Computed values

## palladium nickel indium antimonide (PdNi2InSb) in P3m1, #156, (11-20) face, slab thickness = 4.2 Å
HSE results
E_vac − EF: 4.44 eV

## La2Hf2O5Se2 (1 0 1) surface in I4/mmm, #139, slab thickness = 8.0 Å
MACE-MPA-0 (machine-learned potential) results
surface energy per unit area: 0.87 J m-2

## 2H-Ag
HSE03 results
mean atomic volume: 17.8 Å3/atom
measured: volume 17.81 Å³/atom (diffraction)

## cesium silver niobium sulfide (Cs2AgNbS4) in P-1, #2
DD-PBE0 results
theoretical maximum gap around the Fermi energy: 4.035 eV
theoretical HOMO-LUMO gap: 4.035 eV

## AlB2-type TiB2 (10-11) surface in P6/mmm, #191, slab thickness = 12.1 Å
HSE results
E_vac − EF: 4.55 eV
measured: TiB2 (P6/mmm): work function 4.19 eV

## Ga2S2Te in R-3m, sheet, 1 layer
r2SCAN+D4 results
enthalpy of formation: -0.45 eV atom⁻¹

## 4H-Ge, substitutional chromium atom (site 2 of 2), 1/32 substitution
r2SCAN+rVV10 results
remark: doubtful: the moment doesn't fit the electron count, so bands are partly filled on this k-mesh
M_tot per cell: 2.222 μ_B
highest spin moment of any atom: 2.863 μ_B

## intermetallic CrIr2Pd (11-20) surface in R-3m, #166, slab thickness = 5.4 Å
PET-OMat-S (machine-learned potential) results
surface energy per unit area: 2.48 J m-2

## ordered Ga0.5Al0.5Bi (11-20) surface in R3m, #160, slab thickness = 6.7 Å
PET-MAD-S 1.6 (machine-learned potential) results
surface energy per unit area: 0.45 J m-2

## InSbSe3 in Cmc21, sheet, 1 layer
r2SCAN+D3(BJ) results
directional harmonic mean hole mass ⟨1/mh*⟩⁻¹: 0.334 m0

## Zr6NO2 in Pnnm, #58
r²SCAN results
unit-cell parameter a: 5.186 Å
length of lattice vector b: 5.665 Å
unit-cell parameter c: 9.807 Å

## Cu2HgSiS3Te in Cm, #8, germanium replacing silicon, 1/4 substitution
r2SCAN+D3(BJ) results
remark: doubtful: it includes the strain energy of another functional's geometry
substitutional energy: 0.72 eV

## La4AsTe7 in P-4m2
r2SCAN+SOC results
remark: doubtful
average DOS within approximately ±0.4 eV of the Fermi level: 0.198 states/eV per atom

## intermetallic Mo3Co3Al2 in R32, #155, silicon replacing aluminum, 1/8 substitution
HSE results
average DOS within approximately ±0.4 eV of the Fermi level: 0.628 states/eV per atom

## ZrRhNiIn in F-43m, neutral Rh vacancy, 32-atom cell, from the pure elements
LDA results
remark: doubtful: it includes the strain energy of another functional's geometry
defect formation enthalpy ΔHf: 1.55 eV

## cesium nickel chloride (Cs2NiCl5) in I4mm, #107, (1 0 0) face, slab thickness = 18.0 Å
HSE results
surface energy per unit area: 0.11 J m-2

## A15 Ta3Sn, bismuth replacing tantalum, 1/24 substitution
HSE results
remark: doubtful: it includes the strain energy of another functional's geometry
substitutional energy: 1.62 eV

## ordered In0.2Ga0.2Al0.6P (11-20) surface in R3m, #160, slab thickness = 5.9 Å
GGA-PBEsol results
electron affinity χ: 5.09 eV

## intermetallic TiIr2Ga in P4/mmm, #123, tin replacing gallium, 1/8 substitution
r²SCAN results
average DOS within approximately ±0.4 eV of the Fermi level: 0.503 states/eV per atom

## CaTlSCl in R3m, #160
rev-vdW-DF2 results
directional harmonic mean hole mass ⟨1/mh*⟩⁻¹: 0.678 m0

## Pb6Se5Te (0 1 0) surface in C2/m, #12, slab thickness = 13.1 Å
r²SCAN results
average nearest-neighbor distance ⟨dNN⟩: 2.897 Å
separation of the film's two opposite outermost atomic planes: 11.07 Å
minimum interatomic distance: 2.854 Å

## ordered In0.25Ga0.75P0.75Sb0.25 in Pmm2, #25, tin replacing antimony, 1/4 substitution
HSE results
substitutional energy: 0.66 eV

## intermetallic TaMo10 in C2/m, #12
r2SCAN+SOC results
enthalpy of formation: -0.05 eV atom⁻¹

## CaNi4Si2 in I4/mcm, (101) surface, 5.1 Å film
r²SCAN results
remark: doubtful: the cells may differ in a second way, such as a distortion that only some of them made, so their differences needn't come from the stated change
E_vac − EF: 3.57 eV